Computed values

yttrium silicide YSi [Fm-3m, #225]; r²SCAN+rVV10; magnetization M: 0.0 μ_B/atom
samarium gallium oxide SmGaO₃ [R-3c, #167]; r²SCAN; ρ_calc: 7.92 g/cm³; energy above the lowest-energy combination of other phases: 41 meV per atom
Ta-W-Mo compound Ta₃W₅Mo₄ [C2/m, #12]; PBEsol; compression modulus: 281 GPa
full-Heusler Fe₂TaAl; r²SCAN's bands and phonons, by Fröhlich's formula; Fröhlich α (electron or hole, whichever is larger) with r2SCAN phonons: 0.3
potassium protactinium phosphide KPaP₂ [R-3m, #166]; HSEsol; magnetization M: 0.0 μ_B/atom
In₄As₃P [P-43m, #215]; r²SCAN+rVV10; average volume per atom: 27 A^3/atom
gadolinium niobium oxide GdNbO₄ [C2/c, #15]; r²SCAN; ρ_calc: 6.85 g/cm³; energy above the lowest-energy combination of other phases: -113 meV per atom; energy of cohesion: 7.05 eV per atom
TlMg11Se4S8 [P1]; r²SCANh; calculated smallest direct gap: 1.04 eV; calculated E_g^SOC: 0.92 eV; ρ_calc: 2.96 g/cm³; energy above the lowest-energy combination of other phases: 75 meV per atom
Zn15GeTe16 [I-43m]; r²SCAN+rVV10; ρ_calc: 5.61 g/cm³; energy above the lowest-energy combination of other phases: 36 meV per atom; energy of cohesion: 2.64 eV per atom
Sc₃Si₂S [Pmmn, #59]; r²SCAN; magnetization M: 0.0 μ_B/atom
double perovskite La₂NiMnO₆ [P2₁/c, #14]; r²SCAN+U; maximum local magnetic moment: 2.73 μ_B; saturation magnetic polarisation J_s: 0.50 T; energy of the lowest non-ferromagnetic order relative to the ferromagnetic state: 30 meV per magnetic atom [lab value: saturation moment per atom = 0.424 μB (polycrystal, magnetisation at 5 K and 5 T); La2NiMnO6 (double perovskite): ordered moment = 3 μB (ceramic, for Mn, neutron diffraction)]
MgAl3SnN5 [I-4]; r²SCAN; E_form: -1.1 eV per atom
Sc-W-Re compound Sc₃WRe₅ [P6₃/mcm, #193], (10-10) surface; r²SCAN; surface energy γ: 2.9 J m-2
Ta₄SeS [P4/nmm, #129]; r²SCAN+D4; compression modulus: 85 GPa
Ca₂LaCd₂Ge₂O₈(AsO₄) [I4₁/acd, #142]; r²SCAN; compression modulus: 121 GPa
Pd15B2 [P3]; r²SCAN; ρ_calc: 11.12 g/cm³; energy above the lowest-energy combination of other phases: 31 meV per atom; energy of cohesion: 4.48 eV per atom; DOS(E_F): 0.75 per eV per atom